Simulation summary

ordered Sn0.25Si0.75 (No. 59) by hybrid DFT (HSE06) -> cell volume per atom 23.3 Å^3/atom
LuPdAs (No. 62) by PET-OMat-S (machine-learned potential) -> cell volume per atom 18.7 Å^3/atom
HfSi (No. 216) by SevenNet-l3i5 (machine-learned potential) -> cell volume per atom 28.4 Å^3/atom; vs lab value: HfSi (Pnma): volume 16.97 Å³/atom (diffraction)
AlB2N3 (No. 44) by DFT (LDA) -> cell volume per atom 7.1 Å^3/atom
Au2Ag2SnSb (No. 160) by DFT (r2SCAN) -> cell volume per atom 22.7 Å^3/atom
HfTaNi4Si4 (No. 65), at 5 GPa by r2SCAN+rVV10 -> cell volume per atom 12.6 Å^3/atom
ordered Mg0.4Cd0.4Hg0.2Te (No. 160), -2.4% biaxial strain in the (0001) plane by DFT (r2SCAN) -> cell volume per atom 33.7 Å^3/atom
RbKPdBr2Cl2 (No. 10) by DFT (PBEsol) -> cell volume per atom 32.1 Å^3/atom
Nb4Co3Ir (No. 139) by PET-MAD-S 1.6 (machine-learned potential) -> cell volume per atom 14.4 Å^3/atom
PbZn4Se5 (No. 44) by PET-OMat-S+D3(BJ) (machine-learned potential) -> cell volume per atom 25.2 Å^3/atom
MgMoRh2 (P4/mmm) by DFT (LDA) -> cell volume per atom 14.3 Å^3/atom
La2AuAl7 (No. 115) by SCAN -> cell volume per atom 20.7 Å^3/atom
Hf2MoPt (Fm-3m) by DFT (LDA) -> cell volume per atom 17.0 Å^3/atom
MgScCu3Ag (No. 160) by r2SCAN+SOC -> cell volume per atom 15.5 Å^3/atom
TiZrCu (I4mm) by r2SCAN-L -> cell volume per atom 17.3 Å^3/atom
Li3PSe4 (Pmn21) by MACE-MPA-0 (machine-learned potential) -> cell volume per atom 24.2 Å^3/atom